Nb$_8$Ga (Fmmm, orthorhombic) by HSE06 hybrid DFT => heat of formation -0.07 eV/atom
PtGe (P4/nmm) by MACE-MPA-0 (machine-learned potential) => heat of formation -0.37 eV/atom [experiment: PtGe (Pnma): formation enthalpy = -91 kJ/mol (by direct synthesis calorimetry)]
BaIr$_2$Ni (R3m, rhombohedral) by MACE-MPA-0 (machine-learned potential) => heat of formation -0.13 eV/atom
La$_2$YTl$_3$Se$_6$ (C2/m, monoclinic) by rVV10 (remark: doubtful: it includes the strain energy of another functional's geometry) => heat of formation -1.42 eV/atom
Hf$_2$TiSe$_4$S$_2$ (C2/m, monoclinic) by r2SCAN meta-GGA (remark: doubtful: it includes the strain energy of another functional's geometry) => heat of formation -1.54 eV/atom
C15b HfNi$_5$ by r2SCAN meta-GGA => heat of formation -0.32 eV/atom
AuAlTe2 (I-42d) by PET-MAD-S 1.6+D3(BJ) (machine-learned potential) => heat of formation -0.32 eV/atom
Mg$_4$SnTe$_5$ (I4/mmm, tetragonal) by r2SCAN+SOC (remark: doubtful: it includes the strain energy of another functional's geometry) => heat of formation -0.81 eV/atom
Na$_3$Mg$_2$BiO$_6$ (C2/m, monoclinic) by r2SCAN meta-GGA => heat of formation -2.02 eV/atom
Ti$_3$C$_2$Ga (P6$_3$/mmc, hexagonal) by r2SCAN meta-GGA => heat of formation -0.97 eV/atom
TlGeI$_3$ (R$\bar{3}$, rhombohedral) by HSE06 hybrid DFT => heat of formation -0.55 eV/atom
TeSbBr (P3m1, trigonal) by r2SCAN+D3(BJ) => heat of formation -0.49 eV/atom
ReRh$_2$ (Cmcm, orthorhombic) by mBEEF => heat of formation -0.18 eV/atom
Zr$_3$TiSi$_4$ (Cm, monoclinic) by r2SCAN meta-GGA => heat of formation -0.91 eV/atom
VZn3Ga3 (R-3m) by PET-MAD-S 1.6 (machine-learned potential) => heat of formation -0.13 eV/atom
W$_3$Cu (Immm, orthorhombic) by PET-OMat-S (machine-learned potential) => heat of formation 0.33 eV/atom
LiMgTeI (P3m1) by PET-OMAD-S (machine-learned potential) => heat of formation -1.04 eV/atom
orthorhombic CsPbBr$_3$ by r2SCAN+rVV10 (remark: doubtful: it includes the strain energy of another functional's geometry) => heat of formation -1.69 eV/atom
CsZnSbBr4Cl2 (C2) by r2SCAN meta-GGA => heat of formation -1.27 eV/atom
InTe (P$\bar{6}$m2, hexagonal) by HSE06+D3(BJ) (remark: doubtful: it includes the strain energy of another functional's geometry) => heat of formation -0.36 eV/atom [experiment: InTe (I4/mcm): formation enthalpy = -17.2 kcal/mol (298 K)]
Mo$_3$Pb (Pm$\bar{3}$n, cubic) by GGA-PBEsol => heat of formation 0.40 eV/atom
Zn$_3$HgS$_2$Se$_2$ (R3m, rhombohedral) by r2SCAN meta-GGA => heat of formation -0.71 eV/atom
Pb$_3$ZnSTe$_3$ (R3m, rhombohedral) by TPSS (remark: doubtful: it includes the strain energy of another functional's geometry) => heat of formation -0.27 eV/atom
Hf$_2$Ti$_2$CN (Pm, monoclinic) by r2SCAN meta-GGA => heat of formation -1.06 eV/atom